Compound & Space group & System & Theory & Remark & Result & expt. \\
\hline
intermetallic TiCoAgAl(110) surface & P4mm & 4.0 Å film & EAM (force field) & - & surface formation energy 1.36 J/m^2 & - \\
Cs$_{2}$PoBr$_{6}$ & Fm-3m & substitutional In impurity at the Po site (In$_{Po}$), 1 in 4 & r2SCAN+rVV10 & doubtful & M$_{tot}$ per cell 0.490 μB; largest single-site spin moment (m$_{max}$) 0.046 μB & - \\
intermetallic NbRh(001) surface & Pmma & 14.4 Å film & r2SCAN meta-GGA & - & density of states within about 0.2 eV of the Fermi energy 0.949 states/eV per atom & - \\
B2 RuTi & Pm-3m & - & MS-PBEl & - & density of states within about 0.4 eV of the Fermi energy 0.243 states/eV per atom & - \\
L12 Pt$_{3}$Ti(311) surface & Pm-3m & 7.1 Å film & r2SCAN meta-GGA & - & E$_{vac}$ − E$_{F}$ 4.94 eV & Pt3Ti (Pm-3m): work function 5.02 eV (single crystal, (111) face, ultraviolet photoelectron spectroscopy) \\
Ta5Nb3C2N2 & P3m1 & V substituting for Nb (site 1 of 3), 1 in 12 & r2SCAN meta-GGA & - & density of states within about 0.4 eV of the Fermi energy 0.380 states/eV per atom & - \\
intermetallic MgPd$_{2}$Cu & - & (110)-cut slab, about 11 Å thick, with Au for the outermost Cu & DFT (PBEsol) & - & E$_{vac}$ − E$_{F}$ 4.54 eV & - \\
lanthanum manganese ruthenium phosphide (LaMnRuP$_{2}$) & I-4m2 & (100) surface plane, 4.0 Å film & DFT (PBEsol) & - & mean nearest-neighbor separation 2.375 Å; extent of the slab's atomic coordinates along the surface normal 2.549 Å; shortest nearest-neighbor distance 2.257 Å & - \\
intermetallic W$_{6}$Ag(10-10) surface & R-3 & 6.9 Å film & r2SCAN meta-GGA & - & surface formation energy 2.75 J/m^2 & - \\
intermetallic Sr$_{6}$Cu$_{5}$AgZn$_{6}$ & P-6 & - & HSE12s & - & calculated electronic band gap 0.00 eV & - \\
Ga$_{6}$PSb$_{5}$ & Pmm2 & substitutional In impurity at the Ga site (In$_{Ga}$) (site 3 of 4), 1 in 24 & DFT (PBEsol) & - & calculated HOMO-LUMO gap 0.000 eV & - \\
stannite CdCu$_{2}$SiTe$_{4}$ & - & substitutional Br impurity at the Te site (Br$_{Te}$), 1 in 16 & HSE06 hybrid DFT & - & calculated widest band gap in the vicinity of the Fermi level 0.754 eV; calculated HOMO-LUMO gap 0.754 eV; M$_{tot}$ per cell 1 μB; largest single-site spin moment (m$_{max}$) 0.219 μB & - \\
lanthanum iridium germanide (La$_{2}$IrGe$_{3}$) & Fmmm & - & v2-sregTM & - & density of states within about 0.4 eV of the Fermi energy 0.471 states/eV per atom & - \\
BaAuO2 & R-3m & - & SevenNet-0 (machine-learned potential) & doubtful: it relaxed to a cell whose proportions differ from the given one's by over 8% & ΔE$_{f}$ -1.44 eV atom⁻¹ & - \\
lithium osmium hydride (Li$_{4}$OsH$_{6}$) & R-3c & substitutional Co impurity at the Os site (Co$_{Os}$), 1 in 4 & r2SCAN+rVV10 & - & calculated widest band gap in the vicinity of the Fermi level 1.969 eV; calculated HOMO-LUMO gap 0.000 eV & - \\
HfGe2BiO8 & I-4m2 & - & DFT (PBEsol) & - & lowest zone-centre optic mode frequency (negative when imaginary) 99.39 cm^-1 & - \\